DFT results

| Crystal | Symmetry | Functional | Average volume per atom [A^3/atom] | measured |
|---|---|---|---|---|
| TaRh2Ir | I4/mmm | r2SCAN | 14.7 | - |
| TeCl2 (tellurium dichloride) | C2 | r2SCAN+D4 | 31.3 | - |
| Sr(NH2)2 (strontium amide) | I4_1/amd | r2SCAN | 11.8 | volume 11.58 Å³/atom (diffraction) |
| Sr2BiInO6 | R-3 | rev-vdW-DF2 | 14.5 | - |